DFT results

- Ge2SiN4 (I-42d, #122), biaxial ε_∥ = -1.5%, (100) plane: PBEsol V/N 10.6 Å³/atom
- SrMgH4 (P4/mmm): PBE V/N 12.6 Å³/atom
- MgSnO2 (P4/nmm, #129): revPBE+D3 V/N 15.2 Å³/atom
- CaVIn9 (P63/mmc): PBE V/N 26.6 Å³/atom
- ScGaZnO4 (R3m, #160): PET-OMat-S (machine-learned potential) V/N 11.7 Å³/atom
- Ta3Nb3Ge2 (R32, #155), +0.75% uniaxial deformation along [0001]: PBEsol V/N 16.7 Å³/atom
- TiCrAlC (P3m1), at 4 GPa: SevenNet-l3i5 (machine-learned potential) V/N 12.1 Å³/atom
- Pb3ZrHf2O9 (P4/mmm, #123), at a pressure of 2.5 GPa: PET-MAD-S 1.6 (machine-learned potential) V/N 14.0 Å³/atom
- wurtzite BP: PBE V/N 11.8 Å³/atom; vs measured: BP (F-43m): volume = 11.77 Å³/atom (diffraction)
- Ge3Si5 (Cmm2, #35), -0.8% uniaxial deformation along [010]: GFN1-xTB (tight binding) V/N 22.7 Å³/atom
- Pt2Sn (P63/mmc, #194), at a pressure of 20 GPa: MACE-MPA-0 (machine-learned potential) V/N 16.0 Å³/atom
- Co3Sn2 (R-3m, #166), biaxial ε_∥ = +3%, (0001) plane: PBE (remark: doubtful) V/N 16.3 Å³/atom
- Sn2CSiO8 (C2, #5), biaxial ε_∥ = +3%, (100) plane: PET-OMat-S (machine-learned potential) V/N 14.7 Å³/atom
- Pb4Sn3Se7 (R-3m, #166), biaxial ε_∥ = +2%, (0001) plane: vdW-DF V/N 32.0 Å³/atom
- CdZnSSe (P3m1), -1% biaxial strain in the (0001) plane: PET-OMat-S (machine-learned potential) V/N 24.5 Å³/atom
- Ti3Co3Ge2Si (P-6, #174): PET-OMAD-S (machine-learned potential) V/N 13.0 Å³/atom
- BeZn2 (Amm2, #38): PBE V/N 12.6 Å³/atom
- cubic AlLaO3 (Pm-3m): LDA V/N 10.5 Å³/atom; vs measured: volume = 11.11 Å³/atom (diffraction)
- MgSiP2 (Pna21): PBEsol V/N 20.8 Å³/atom; vs measured: MgSiP2 (I-42d): volume = 20.65 Å³/atom (diffraction)
- Ti3W3SiGe2 (P-62m, #189): r2SCAN V/N 15.4 Å³/atom
- Cd2SeTe (P3m1), +3% biaxial strain in the (0001) plane: bond-order (force field) V/N 31.8 Å³/atom
- tetragonal WO3 (P4/ncc): BLYP V/N 14.6 Å³/atom; vs measured: volume = 13.74 Å³/atom (diffraction)
- Zr2S2SeTe (P3m1): PBE+D3(BJ) (remark: doubtful) V/N 24.0 Å³/atom
- W3MoS8 (P-6m2): GFN1-xTB (tight binding) V/N 17.1 Å³/atom
- W3Ag (Cmmm, #65): PBEsol V/N 15.9 Å³/atom
- Pb2SSe (Pmm2, #25): SevenNet-0 (machine-learned potential) V/N 28.7 Å³/atom
- HfZr2SiO8 (I-42m): PBEsol V/N 10.5 Å³/atom
- InB5N6 (Amm2, #38): PBE+D3(BJ) V/N 10.4 Å³/atom
- LaSbIn2O6 (R32, #155): MACE-MPA-0 (machine-learned potential) V/N 14.2 Å³/atom
- BaPbSn2O6 (Pmm2, #25), at a pressure of 16 GPa: TPSS V/N 12.9 Å³/atom
- RuCo2NiSi8 (R3m), at 2.5 GPa: PBEsol V/N 13.0 Å³/atom
- InPO4 (Pnma, #62): r2SCAN V/N 12.4 Å³/atom; vs measured: InPO4 (Cmcm): volume = 11.75 Å³/atom (diffraction)